DFT results

HSE06 predicts that SnB [R3m] has an electronic density of states near the Fermi level (within about 0.2 eV) of 0.221 states/eV per atom and a ⟨vF⟩ of 12.14 10⁵ m/s.
QSGW predicts that rocksalt MgO (uniaxial strain ∥ [110]: +0.8%) has a calculated energy band gap of 8.9 eV. In the lab, unstrained MgO (rock salt, Fm-3m) shows a band gap of 7.7 eV.
LDA predicts that tetragonal RbKCaO2 [I4mm] has a ΔHf of -1.6 eV atom⁻¹.
MACE-MPA-0 (machine-learned potential) gives tetragonal YNb2Al4 [I4/mmm] (remark: without LO-TO splitting) a highest Γ-point phonon frequency of 304 cm-1.
LAK gives tetragonal YNi2GeP [I4mm] (remark: doubtful: it includes the strain energy of another functional's geometry) a ΔHf of -0.8 eV atom⁻¹.
HSE06 gives trigonal GaAl3P4 [P3m1] (lattice fixed to that of GaAl3As4) a calculated smallest direct gap of 2.303 eV.
r²SCAN predicts that trigonal In2Ga3AlP6 [P3m1] has a ΔHf of -0.5 eV atom⁻¹.
HSE06+BSE predicts that rhombohedral LiSc2NbO6 [R3] has an exciton binding energy (lowest direct state) of 1.134 eV, a lowest dipole-allowed exciton energy of 4.606 eV and a n_BSE(589 nm) of 2.215.
HISS+SOC gives rhombohedral Mg3ZnSe4 [R-3m] a calculated smallest direct gap of 2.494 eV and a directionally averaged hole effective mass (harmonic mean) of 0.734 mₑ.
PBEsol predicts that AgCu2Al [Ama2] has a B0 of 139 GPa.
PET-MAD-S 1.6 (machine-learned potential) gives orthorhombic Sn4SSe3 [Pmmm] (remark: without LO-TO splitting) a highest Γ-point phonon frequency of 165 cm-1.
rVV10+SOC gives YHI2 [P63/mmc] a me* of 0.73 mₑ.
r²SCAN gives orthorhombic RhPt [Pmmn] a theoretical density of 17.05 g/cc, a ⟨dNN⟩ of 2.683 angstrom, a unit-cell parameter a of 2.739 angstrom, a lattice parameter b of 3.863 angstrom, a c of 5.485 angstrom and a minimum pair distance r_min around Rh sites of 2.683 angstrom.
PBEsol gives cubic Na7LiTe4 [P-43m] a B0 of 21 GPa.
PBEsol gives tetragonal HfTiZnGa [I-4m2] a resistivity ρ at 300 K of 31 μΩ cm.
r²SCAN predicts that cubic BeMg3S4 [P-43m] has a theoretical density of 2.138 g/cc, a ⟨dNN⟩ of 2.270 angstrom, a unit-cell parameter a of 5.465 angstrom and a mean separation ⟨d⟩ between magnesium and its 4 closest neighbors of 2.439 angstrom.
PBEsol predicts that trigonal AgC2N3 (uniaxial strain ∥ [1-100]: +1%) (remark: without LO-TO splitting) has a highest Γ-point phonon frequency of 2376 cm-1.
MACE-MPA-0+D3(BJ) (machine-learned potential) gives Ba3Lu4O9 [R32] a volume per atom of 16 Å3/atom. Experimentally, Ba3Lu4O9 (R3) has a volume of 16.24 Å³/atom (diffraction).
HSE06 predicts that tetragonal PdAuZn [I4mm] has an electronic density of states near the Fermi level (within about 0.2 eV) of 0.277 states/eV per atom, a ⟨vF⟩ of 9.929 10⁵ m/s, a G_VRH of 30.84 GPa, a Hill-averaged Young's modulus of 86.19 GPa, a single-crystal elastic constant C11 of 149.6 GPa and a single-crystal elastic constant C12 of 135.7 GPa.
rVV10 gives delafossite CuAlO2 [R-3m] a calculated smallest direct gap of 2.660 eV.
HSE06 predicts that tetragonal Rb2SeBr4 [I4/mmm] (ε_biax = +2% in the (110) plane, all other strains zero) has a calculated energy band gap of 2.9 eV.
WC predicts that rhombohedral CdGeO3 [R-3c] has a highest Γ-point phonon frequency of the simulation cell of 713.5 cm-1.
PBEsol gives monoclinic BaPd2Sn2 [C2/m] (remark: without LO-TO splitting) a highest Γ-point phonon frequency of 185 cm-1.
HSE06 gives rocksalt NaF (under biaxial strain of -3% in the (111) plane) a calculated energy band gap of 8.8 eV. Measurements on unstrained NaF (Fm-3m) find a band gap of 11.5 eV (approximate).
r²SCAN predicts that cubic SnGe5N8 [F-43m] has a directionally averaged hole effective mass (harmonic mean) of 0.933 mₑ.
r²SCAN gives orthorhombic BeTa [Cmcm] a theoretical density of 12.09 g/cc, a ⟨dNN⟩ of 2.290 angstrom, a unit-cell parameter a of 3.396 angstrom, a lattice parameter b of 9.154 angstrom, a c of 3.357 angstrom and an average distance from the Ta site to its 13 nearest neighbors of 2.793 angstrom.
PET-OMat-S (machine-learned potential) predicts that Mn2B2Si [Cmmm] (-2.4% biaxial strain in the (001) plane) (remark: doubtful: it relaxed to a cell whose proportions differ from the given one's by over 8%) has a volume per atom of 9 Å3/atom.
HSE06 predicts that Mg6Si2N [Fm-3m] (remark: doubtful: it includes the strain energy of another functional's geometry) has a ΔHf of -0.2 eV atom⁻¹.
N12 predicts that rhombohedral Co2NiCu3Sn6 [R-3] (at a pressure of 12 GPa) has an electronic density of states near the Fermi level (within about 0.4 eV) of 0.488 states/eV per atom.
PET-OMat-S (machine-learned potential) predicts that MnP-type NiSi [Pnma] (+1.5% biaxial strain in the (001) plane) has a volume per atom of 12 Å3/atom. When unstrained NiSi (Pnma) is measured, the volume is 12.09 Å³/atom (diffraction).
AFQMC gives orthorhombic BAl2N3 [Imm2] an atomization energy per atom of 5.901 eV atom⁻¹.
PBEsol gives 4H-SiC ([0001], [1-100] shear strain component = +4.5%) a calculated energy band gap of 1.8 eV. As measured, unstrained SiC (4H, P63mc) has a band gap of 3.26 eV (300 K).